Simulation summary

crystal; symmetry; case; theory; remark; top optical phonon [cm-1]; lab value
trigonal Mo2S7SeW2; P3m1; -1.5% isotropic strain within the (0001) plane; PET-OMAD-S+D3(BJ) (machine-learned potential); without LO-TO splitting; 477; -
TiMoNiAu; P4mm; -; SevenNet-l3i5 (machine-learned potential); without LO-TO splitting; 227; -
L12 AgPt3; Pm-3m; +0.8% isotropic strain within the (001) plane; SevenNet-l3i5 (machine-learned potential); without LO-TO splitting; 173; -
Hg2Zn3S3Te2; R3m; -; PET-OMAD-S (machine-learned potential); without LO-TO splitting; 319; -
ilmenite-type LiNbO3; R-3; -; PBEsol; without LO-TO splitting; 774; highest zone-centre phonon 738 cm⁻¹ (powder, Raman scattering)
monoclinic AlBiGaSb; Cc; applied [001]–[010] shear of +4.5%; r2SCAN; without LO-TO splitting; 311; -
orthorhombic Fe2Mn; Cmcm; -; PBEsol; without LO-TO splitting; 322; -
orthorhombic Ga3MgZn2; Cmmm; -; PBEsol; without LO-TO splitting; 244; -
orthorhombic AlIn3NSb3; Amm2; applied [010]–[001] shear of +4.5%; PET-OMAD-S (machine-learned potential); without LO-TO splitting; 448; -
rutile SnO2; P42/mnm; +3.6% shear strain between [001] and [110]; HISS; without LO-TO splitting; 815; unstrained SnO2 (rutile, P42/mnm): highest zone-centre phonon 776 cm⁻¹ (single crystal, B2g, Raman)
trigonal Pt3Se2Te6V; P3m1; -; r2SCAN+rVV10; without LO-TO splitting; 270; -
tetragonal AgAsMgS4; I-4; -; MACE-MPA-0 (machine-learned potential); without LO-TO splitting; 351; -
hexagonal Co2In3Nb3; P-62m; -; MACE-MPA-0 (machine-learned potential); without LO-TO splitting; 174; -
tetragonal Nb2RhV; P4/mmm; +4.5% isotropic strain within the (001) plane; PBEsol; without LO-TO splitting; 264; -
orthorhombic Ba2MgS4Sr; Cmmm; -; PBEsol; without LO-TO splitting; 277; -
cubic AlO6Pb2Ta; Fm-3m; pressurized to 1.5 GPa; SevenNet-0 (machine-learned potential); without LO-TO splitting; 823; -